First-principles data

SrWO4 (strontium tungsten oxide) (P2_1/c, no. 14), temperature: 300
functional: DFT-r2SCAN
lattice thermal conductivity along [001] at 300 K obtained by solving the BTE with r2SCAN force constants: 0.89 W/(m·K)
lab value: SrWO4 (I41/a): thermal conductivity 2.948 W/(m K) (along c, 303.15 K, laser flash diffusivity with DSC specific heat)

YIn6HfO12 (R-3, no. 148)
functional: DFT-r2SCAN
r2SCAN square-wire resistivity ρ (w = 8 nm, T = 300 K): 90.3 μΩ·cm

Sr2CoSbO6 (P-1, no. 2)
functional: r2SCAN+U, without spin-orbit coupling, over all directions
electron effective mass: 12.22 mₑ

SrCd2Sb2 (P-3m1, no. 164)
functional: HSE06 with spin-orbit coupling
energy gap Eg from HSE06 with spin-orbit interaction: 0.40 eV
signed inversion gap at the HSE06 level (positive if normal, negative if inverted): 0.45 eV

Y2W3O12 (yttrium tungstate) (C2/c, no. 15)
functional: DFT-HSE06
theoretical Eg: 5.2 eV

Lu2O3 (R-3c), gap: HSE06, wavelength: 1030, thickness: 500
functional: DFT-r2SCAN
theoretical Kane energy at the minimum direct band gap: 0.84 eV

Ge2Se3 (R-3m, no. 166)
functional: r2SCAN+rVV10, from the Fermi surface
average plasma frequency: 3.77 eV

LiGaNbN3 (P2_1, no. 4)
functional: DFT-r2SCAN
cell volume per atom: 12 Å3/atom

(10-11) AgGaAl2 surface (R-3m, no. 166)
functional: r2SCAN+rVV10
γ_surf: 0.9 J/m2

LiAgSb2Se4 (P21/m)
functional: DFT-r2SCAN
incompressibility: 28 GPa

BeWSiO6 (P312, no. 149)
functional: DFT-r2SCAN
electronic contribution to the dielectric constant from r2SCAN: 5.47

RaMoO4 (P2_1/c, no. 14)
functional: r2SCAN+U
theoretical Eg: 3.7 eV

Y4Al2O (I4/mmm)
functional: phonons alone in r2SCAN, at 300 K
electron mean free path λ at 300 K (r2SCAN, with any SOC correction): 6.5 nm
resistivity due to phonon scattering at 300 K, calculated with the r2SCAN functional and any correction for spin-orbit interaction: 112.04 μΩ·cm

(101) CdAs4 surface (P4_12_12, no. 92)
functional: r2SCAN+rVV10
γ_surf: 0.6 J/m2

RhVO4 (rhodium orthovanadate) (P4_3, no. 78), gap: G0W0, wavelength: 365, period: 100, width: 30, height: 150
functional: r2SCAN+U with the gap of G0W0@r2SCAN, with independent particles
365 nm refractive index (RI) of the film: 2.46
Im(ñ) of the film at 365 nm: 1.20

SnSb2 (P-3m1, no. 164)
functional: DFT-PBEsol
shear modulus μ: 25 GPa
elastic modulus: 66 GPa